orthorhombic gallium aluminum nitride (Ga2AlN3) (Immm), -3% uniaxial strain along [100]
functional: DFT (PBEsol)
lowest zone-center optical phonon frequency (negative if imaginary): 178.1 cm-1
average ε∞: 6.807

cubic perovskite yttrium monoaluminate, at 5 GPa
functional: DFT (PBE)
lowest zone-center optical phonon frequency (negative if imaginary): -64.99 cm-1
average ε∞: 4.638
measured: YAlO3 (orthorhombic distorted perovskite (Pbnm), Pnma) at ambient pressure: electronic permittivity 3.7 (single crystal, along c, 300 K, spectroscopic ellipsometry)

Hg5S3Te2 (R3m)
functional: PET-OMat-S (machine-learned potential)
lowest zone-center optical phonon frequency (negative if imaginary): 15.17 cm-1

tetragonal potassium hydrogen fluoride (I4/mcm), +1.2% biaxial strain in the (110) plane
functional: DFT-LDA
lowest zone-center optical phonon frequency (negative if imaginary): 103.7 cm-1
average ε∞: 2.014
directionally averaged long-wavelength refractive index: 1.419
measured: unstrained KHF2 (I4/mcm): refractive index 1.327 (at 589 nm, least principal value)

carbon, nanosheet, -1.5% uniaxial strain along a shortest lattice vector
functional: DFT (PBE)
lowest zone-center optical phonon frequency (negative if imaginary): 869.1 cm-1

rock salt tin antimonide, +1.6% biaxial strain in the (001) plane
functional: PBE+D3(BJ)
lowest zone-center optical phonon frequency (negative if imaginary): 54.28 cm-1

C40 CrSi2 (P6222), +3% uniaxial strain along [0001], other dimensions held
functional: SevenNet-0 (machine-learned potential)
lowest zone-center optical phonon frequency (negative if imaginary): 115.0 cm-1

cubic intermetallic TaMo3 (Pm-3m)
functional: DFT (PBE)
lowest zone-center optical phonon frequency (negative if imaginary): 98.76 cm-1